crystal; space group; system; method; remark; result; experimental value
Ge2WCrTe6; R3; sheet, 1 layer; PBE+D3(BJ); doubtful; net magnetization 0.27 μB per atom; -
aurostibite (AuSb2); -; tin incorporated on the antimony sublattice, 12.5% Sn-doped; PBE; -; DOS within ~0.4 eV of E_F 0.429 states/eV per atom; -
Ga2TeSe; P-3m1, no. 164; isolated sheet, 2L; optB86b-vdW; -; calculated direct band gap 1.026 eV; GaTe0.5Se0.5 (alloy, monoclinic, C2/m): band gap = 1.8 eV (nanostructure, photoluminescence)
InScN2; P2/m, no. 10; neutral antisite scandium on the indium sublattice (site 1 of 2), 24 atoms per supercell; r2SCAN; -; "calculated largest eigenvalue gap in the neighborhood of the Fermi level 1.919 eV; calculated E_LUMO − E_HOMO 1.919 eV"; -
Rh; Fm-3m; neutral O interstitial, 27-atom cell; LDA; -; DOS within ~0.4 eV of E_F 1.397 states/eV per atom; -
AlIn2AsSb2; P3m1, no. 156; -; r2SCAN; -; DOS within ~0.4 eV of E_F 0.036 states/eV per atom; -
CuSrSb; P63/mmc, no. 194; germanium incorporated on the antimony sublattice, 1 of 8 replaced; revPBE+D3(BJ); -; DOS within ~0.4 eV of E_F 0.145 states/eV per atom; -
Sn2Mn3Ta3; P-6m2, no. 187; -; PBEsol; -; atomic volume 16.2 Å^3/atom; -
CoPtNi; Imm2; (010) surface, 7.3 Å film; vdW-DF-cx; doubtful: it includes the strain energy of another functional's geometry; surface formation energy 2.88 J m-2; -
Zn5CdSe5Te; Cm, no. 8; -; r2SCAN; -; "lattice parameter a 15.24 Å; lattice parameter b 4.104 Å; unit-cell parameter c 9.830 Å; conventional-cell β 105.7 °"; -
AlIr; R-3m; (11-20) surface, 7.0 Å film; LDA; -; surface formation energy 2.46 J m-2; -
Si5C4Ge; I-4, no. 82; -; PET-OMat-S+D3(BJ) (machine-learned potential); -; atomic volume 11.9 Å^3/atom; -